[r2SCAN] GaO6Sr2Ta (space group No. 87): density = 7.07 g/cm^3, formation energy ΔE_cp relative to the most competing phases = -35 meV/atom, energy of cohesion = 6.19 eV/atom
[r²SCAN+U] Cr2CsF6 (space group No. 22): magnetic moment = 0.00 μB/atom
[r2SCAN] VOF (space group Pca21): enthalpy of formation = -2.95 eV/atom
[r2SCAN] CrNbO6V (space group No. 8): calculated bandgap = 0.46 eV
[PBE] Ba2MgP2 (space group No. 72): volume = 30.2 Å³ per atom
[an optimally tuned hybrid with spin-orbit coupling] NbO4Rh (space group No. 109): calculated bandgap = 2.02 eV
[r2SCAN] H5Rb2Rh (space group No. 102): enthalpy of formation = -0.24 eV/atom
[PBEsol] Ca2Cu4Zr (space group No. 166): Allen–Dynes logarithmic average frequency = 8.7 meV, clean-limit London penetration depth = 63 nm, coherence length ξ of the defect-free superconductor = 995 nm, λ × mean-squared phonon energy = 79 meV²
[PBE] ReIr3 (space group P63/mmc): incompressibility = 363 GPa
[r2SCAN] Na3NbO4 (space group No. 42): volume = 13.0 Å³ per atom [measured: Na3NbO4 (C2/m): volume 12.16 Å³/atom (20 K, diffraction)]
[r²SCAN+U] CaCl4Mn (space group No. 88): enthalpy of formation = -2.14 eV/atom
[r²SCAN+U] MnO4Sn (space group No. 65): highest magnetic moment on any atom = 2.65 μB, magnetization = 0.00 T, E(lowest non-FM order) − E(FM) = -3.7 meV per magnetic atom
[PBEsol+DMFT at 600 K with no U on the anions] Rb2MnO3 (space group C2/c), double counting: following, kelvin: 600: magnetic-ion character at the poorer band edge in DMFT, set to 0 if gapless or if a wide band determines the gap = 49 %
[HSE06] ILuO4Y2 (space group No. 63): calculated minimum direct band gap = 5.59 eV, density = 6.48 g/cm^3, formation energy ΔE_cp relative to the most competing phases = 41 meV/atom
[r²SCAN+U] Co2F6K (space group No. 216): highest magnetic moment on any atom = 3.12 μB, magnetization = 0.09 T, E(lowest non-FM order) − E(FM) = -114.9 meV per magnetic atom
[r²SCAN+rVV10] RbCo2Sb2 (space group I4/mmm): volume = 24.9 Å³ per atom